Calculated properties

| compound | symmetry | method | remark | result | measured |
|---|---|---|---|---|---|
| cubic GaP | - | HSE06+D3 | - | T<sub>Debye</sub> 457 K | Debye temperature 446 K (300 K) |
| scheelite F<sub>4</sub>LiY | - | rev-vdW-DF2 | - | calculated bandgap 7.96 eV | band gap 10.0 eV (scheelite) |
| ThCr2Si2-type As<sub>2</sub>LaPd<sub>2</sub> | - | DFT (r2SCAN) | - | compressional wave velocity v<sub>p</sub> 4.45 km s⁻¹; transverse sound velocity v<sub>t</sub> 2.20 km s⁻¹; T<sub>Debye</sub> 271 K | Debye temperature 261 K (calorimetric, low-temperature specific heat) |
| L12 LuPd<sub>3</sub> | - | DFT (PBEsol) | - | cell volume per atom 16.2 Å3/atom | volume 16.35 Å³/atom (diffraction) |
| Nb3Br8 | R-3m | vdW-DF2 | without LO-TO splitting | highest Γ-point phonon frequency 274 cm^-1 | highest zone-centre phonon 310 cm⁻¹ (300 K, polarized Raman scattering) |
| GdScS<sub>3</sub> (gadolinium scandium sulfide) | No. 62 | PBE0 | - | cell volume per atom 21.5 Å3/atom | volume 21.24 Å³/atom (diffraction) |
| P<sub>2</sub>S<sub>6</sub>Zn<sub>2</sub> | No. 12 | SCAN | - | lattice parameter a 5.955 Å; unit-cell edge length b 10.318 Å; lattice constant c 6.939 Å; β angle 106.58 degrees | a = 5.98, b = 10.347, c = 6.806 Å (295 K, powder XRD, on the paper's own axes) |
| Br<sub>2</sub>LaS<sub>2</sub>Sb | No. 14 | r2SCAN+D3 | - | cell volume per atom 28.3 Å3/atom | volume 28.48 Å³/atom (diffraction) |
| iodargyrite (AgI) | - | BLYP | - | enthalpy of formation -0.35 eV atom⁻¹ | formation enthalpy -62 kJ/mol (hexagonal, 298 K) |
| CoTiO3 | R-3 | BEEF-vdW | without LO-TO splitting | highest Γ-point phonon frequency 637 cm^-1 | highest zone-centre phonon 693 cm⁻¹ (ilmenite, single crystal, 300 K, polarized Raman scattering) |
| Cu2ZnGeSe4 | I-4 | r2SCAN+D3 | - | calculated bandgap 0.37 eV | band gap 1.38 eV (powder, diffuse reflectance) |
| wurtzite BeO | No. 186 | revPBE | - | bulk modulus B 200 GPa | bulk modulus 224.4 GPa (hexagonal, from single-crystal elastic constants) |
| tetragonal zircon BiO<sub>4</sub>V | - | RPBE, Reuss's bound, as under hydrostatic pressure | - | bulk modulus B 89 GPa | BiO4V (C2/c): bulk modulus 150 GPa |
| PtAs2 | Pa-3 | DFT (r2SCAN) | - | orientation-averaged shear modulus G 99.9 GPa; polycrystalline elastic modulus E 246 GPa; orientation-averaged Poisson's ratio 0.232; C11 335 GPa; C12 62.3 GPa; C13 62.3 GPa | - |
| Na<sub>3</sub>Li(SO<sub>4</sub>)<sub>2</sub>·6H<sub>2</sub>O | No. 161 | DFT (PBE) | - | cell volume per atom 10.1 Å3/atom | - |
| mixed-valence perovskite AuCsI<sub>3</sub> | - | revPBE+D3 | - | calculated bandgap 0.42 eV | band gap 1.31 eV |
| alpha-MnO<sub>4</sub>S | - | DFT (PBEsol) | - | Mn spin moment 4.07 μB | ordered moment 4.8 μB (orthorhombic, for Mn, 4.2 K) |
| TiAu<sub>2</sub> intermetallic | No. 139 | PET-OMATPES (a learned potential that was trained on r2SCAN), at its own relaxed structure and not DFT's | - | enthalpy of formation -0.48 eV atom⁻¹ | - |
| B<sub>2</sub>Bi<sub>2</sub>O<sub>7</sub>Zn | No. 32 | SCAN | - | lattice parameter a 10.808 Å; unit-cell edge length b 10.977 Å; lattice constant c 4.894 Å | a = 10.823, b = 11.016, c = 4.884 Å (293 K, diffraction, on the paper's own axes) |
| monazite LaO<sub>4</sub>P | - | r2SCAN+D3 | of the electrons alone, at long wavelengths | refractive index (RI) 1.83; birefringence Δn 0.0574 | refractive index 1.787 (monazite, at 589 nm, middle principal value) |
| Li<sub>2</sub>Mo<sub>2</sub>O<sub>11</sub>Se<sub>2</sub> | No. 31 | RPBE | - | calculated direct gap E<sub>g</sub>^dir 2.29 eV | - |
| double perovskite AlCa<sub>2</sub>NbO<sub>6</sub> | - | BLYP | - | cell volume per atom 11.6 Å3/atom | - |
| alamosite (O<sub>3</sub>PbSi) | - | HSE06+D3 | - | calculated bandgap 4.21 eV | - |
| Na2IrO3 | C2/m | revPBE+D3 | - | net magnetic moment μ 0.17 μB per atom | - |